At the DD-RSH-CAM level, H1 K3 S1 (Pm$\bar{3}$m, No. 221) shows a computed smallest direct gap of 5.348 eV.
At the SCAN+rVV10 level, Cd2 Hg1 S1 Se3 Zn1 (Pmm2, No. 25) (+1.2% biaxial strain in the (001) plane) shows a computed smallest direct gap of 0.531 eV.
At the AM05 level, MgCd2WO6 (R3) shows a computed smallest direct gap of 2.505 eV.
At the r2SCAN meta-GGA level, Cs2 O5 P2 S1 (Imm2, No. 44) (-1% biaxial strain in the (001) plane) shows a computed smallest direct gap of 4.746 eV.
According to SCAN0, In2 Mg1 O6 Sn1 (R3, No. 146) has a computed smallest direct gap of 4.577 eV.
At the HSE06 hybrid DFT level, hexagonal BN (+3.6% shear strain between [11-20] and [0001]) (remark: doubtful: the step to a band edge, which was taken from another method's bands, may not hold here) shows a computed smallest direct gap of 5.861 eV. As measured, BN (hexagonal (h-BN), P63/mmc) has a smallest direct gap of 6.4 eV (film, 300 K, photocurrent spectroscopy).
According to HSE06 hybrid DFT, wurtzite AlAs (P6$_3$mc, No. 186) (-3.6% uniaxial strain along [0001], other dimensions held) has a computed smallest direct gap of 2.202 eV. In the lab, unstrained AlAs (phase not stated) shows a smallest direct gap of 3.13 eV (4 K).
According to HSE06 hybrid DFT, Ag2 Ga2 S1 Te3 (C2, No. 5) (at 1.5 GPa) has a computed smallest direct gap of 1.465 eV.
According to DD-RSH-CAM, wolframite-type InNbO$_4$ (at 8 GPa) has a computed smallest direct gap of 6.400 eV.
At the r2SCAN meta-GGA level, Cd1 I6 Sr2 (P$\bar{3}$1m, No. 162) (at 1.5 GPa) shows a computed smallest direct gap of 2.721 eV.
At the DFT (PBEsol) level, Al1 B1 In2 P4 (Amm2, No. 38) shows a computed smallest direct gap of 0.273 eV.
At the sX-LDA level, GeSi3 (P-4m2) shows a computed smallest direct gap of 0.890 eV.
According to HSE06 hybrid DFT, Cd8 S6 Se1 Te1 (R3m, No. 160) (-2% uniaxial strain along [0001]) has a computed smallest direct gap of 0.646 eV, an energy relative to the unstrained cell of 2.297 meV/atom and a uniaxial stress, positive in tension of -1.341 GPa.
According to rev-vdW-DF2, Hf2 O7 Pb2 Sr1 (I4/mmm, No. 139) has a computed smallest direct gap of 2.626 eV.
At the HSE06 hybrid DFT level, Na1 O2 Y1 (P6$_3$/mmc, No. 194) (+2% uniaxial strain along [11-20], other dimensions held) shows a computed smallest direct gap of 5.461 eV, an energy relative to the unstrained cell of 3.876 meV/atom and a uniaxial stress, positive in tension of 4.345 GPa.
At the HSE06 hybrid DFT level, Hf1 Na2 O3 (C2/c, No. 15) shows a computed smallest direct gap of 5.137 eV.
At the DD-RSH-CAM level, Ca1 O1 S3 Sb2 (Cm, No. 8) shows a computed smallest direct gap of 2.492 eV.
According to GW (G0W0@HSE06), Be1 H2 (I$\bar{4}$2d, No. 122) has a computed smallest direct gap of 9.054 eV.
According to TASK, Ba2 N4 Ti1 Zr1 (P4mm, No. 99) has a computed smallest direct gap of 1.573 eV.
At the HSE06 hybrid DFT level, Al2 Ga1 Lu1 N4 (Pmm2, No. 25) shows a computed smallest direct gap of 3.806 eV.
According to HSE06 hybrid DFT, alpha-AgGaO$_2$ (-3% uniaxial strain along [0001]) has a computed smallest direct gap of 3.833 eV. When unstrained AgGaO2 (β, cristobalite structure, Pna21) is measured, the band gap is 2.18 eV.
At the DFT-LDA level, Li2In2Se3Te (C2) shows a computed smallest direct gap of 1.301 eV.
According to HSE06 hybrid DFT, Ag2 Al1 As1 S4 (P1, No. 1) has a computed smallest direct gap of 2.157 eV.
According to r2SCAN+rVV10+SOC, In1 Na1 O2 (P6$_3$/mmc, No. 194) has a computed smallest direct gap of 2.582 eV. Measurements on In1 Na1 O2 (R-3m) find a band gap of 3.9 eV (powder).